| Compound | Symmetry | System | experiment | Theory | Remark | Result |
|---|---|---|---|---|---|---|
| Sr3Cu2Fe2O5Se2 | I4/mmm, tetragonal | - | ordered moment 3.6 μB (for Fe, 2 K, neutron powder diffraction) | DFT-PBEsol | - | N(E) within ~0.4 eV of E_F 0.329 states/eV per atom; near-E_F spin polarization -22.30 %; largest atomic spin magnetic moment 2.956 μ_B |
| BaCaPb4 | Pnma | +3% biaxial strain in the (010) plane | - | DFT-r2SCAN | doubtful | energy difference ΔE with respect to the unstrained lattice 10.87 meV/atom |
| SnSb2O6 | P-31m, trigonal | - | - | mBJ | - | calculated electronic band gap 1.77 eV |
| Sc4Sb2SiP | P-3m1 | - | - | DFT-HSE06 | - | N(E) within ~0.2 eV of E_F 0.289 states/eV per atom |
| LaYIn2O6 | P4/mmm, tetragonal | - | - | mBEEF | - | heat of formation -2.31 eV/atom |
| AuGe4 | Ccce, orthorhombic | +2.4% (010) biaxial strain | - | DFT-PBEsol | - | N(E) within ~0.2 eV of E_F 0.360 states/eV per atom; energy difference ΔE with respect to the unstrained lattice 5.650 meV/atom; average in-plane stress (σ_xx + σ_yy)/2 (tensile > 0) 1.700 GPa |
| CsCrTe2 | R3m, rhombohedral | -0.5% (0001) biaxial strain | - | DFT-r2SCAN | - | electron effective mass 0.36 m₀ |
| MnRh2Ge4 | P4/mmm, tetragonal | - | - | BEEF-vdW | - | N(E) within ~0.4 eV of E_F 0.637 states/eV per atom |
| TiMoVO6 | P-31c, trigonal | - | - | MACE-MPA-0 (machine-learned potential) | - | arithmetic mean of the Voigt and Reuss shear moduli 61.07 GPa; Young's modulus (Voigt–Reuss–Hill average) 165.2 GPa; elastic constant C11 275.5 GPa; elastic constant C12 181.9 GPa; elastic constant C13 136.6 GPa; elastic constant C33 239.0 GPa |
| ordered Ga0.625Al0.375P0.125Sb0.875 | Pmm2, orthorhombic | - | - | HSEsol | - | calculated direct band gap 0.958 eV |
| ordered Hf0.5Zr0.5NiSi2 | P4mm, tetragonal | at 6 GPa | - | DFT-PBEsol | - | N(E) within ~0.2 eV of E_F 0.598 states/eV per atom |
| RaMgSbH | P3m1, trigonal | constrained to the RaMgAsH lattice | - | DFT-PBEsol | - | K_0 59 GPa |